According to PBE, a Si_{P} center in a sheet of MnPTe3 (substitution level 1/6) has a work function of 4.53 eV.
At the r2SCAN level, a v_{O}[0] center (next to 1 Co, 1 Ge and 2 Mg) in MgCoGeO4 (Imma, no. 74) (28-atom supercell) shows a net μ_spin per cell of 0.000 μB and a max. atomic spin moment ms of 2.429 μB.
At the revPBE+D3(BJ) level, CdInGaO4 (Imma, no. 74) (remark: doubtful) shows a direction-averaged hole mass mh (harmonic mean) of 1.444 m_e.
According to LDA, the (11-20) surface of Al2PAs (P3m1, no. 156) (film thickness 5.9 Å) has an E_vac − E_VBM of 5.66 eV.
According to revPBE+D3(BJ), the (0 0 1) surface of CaBi2 (Cmcm, no. 63) (film thickness 4.5 Å) (remark: doubtful) has a density of states within about 0.2 eV of the Fermi energy of 0.791 states/eV per atom.
At the PBE level, a C_{B} center (site 1 of 3) in hP12-tungsten diboride (P63/mmc, no. 194) (substitution level 1/32) (remark: doubtful: it includes the strain energy of another functional's geometry) shows a substitution energy E_sub of 1.79 eV.
According to RPBE, the (11-20) surface of Zn2SSe (P3m1, no. 156) (film thickness 7.9 Å) (remark: doubtful: it includes the strain energy of another functional's geometry) has an E_surf of 0.18 J/m^2.
According to vdW-DF, the (1 0 0) surface of HfZrSi2 (P21/m, no. 11) (film thickness 10.6 Å) has a density of states within about 0.2 eV of the Fermi energy of 0.509 states/eV per atom.
At the PBE level, the (1 0 0) surface of Cd2HgTe3 (I-4m2, no. 119) (film thickness 9.4 Å) shows a mean NN distance of 2.817 Å, a slab thickness d between the centres of the outermost atoms of 7.563 Å and a shortest interatomic distance of 2.805 Å.
When Co (cubic close-packed (fcc), nanocrystalline, Fm-3m) is measured, the ordered moment is 1.8 μB (film, 21.6 nm, for Co, 300 K, SQUID magnetometry). At the PBEsol level, fcc cobalt shows a density of states within about 0.4 eV of the Fermi energy of 1.148 states/eV per atom, a near-EF spin polarization of -60.81 % and a max. atomic spin moment ms of 1.612 μB.
At the r2SCAN+D3(BJ) level, a neutral S-on-Mo antisite (next to 6 Se) in W2Mo3S3Se7 (Cm) (30-atom cell) shows a mean outward relaxation of the nearest neighbours around the defect of 0.064 Å and a largest displacement magnitude among host-lattice atoms of 0.152 Å.
According to PBEsol, Ga3AlN2P2 (Cm, no. 8) (remark: doubtful: the gap is so narrow that the bands may be inverted) has a CBM effective mass of 0.13 m_e.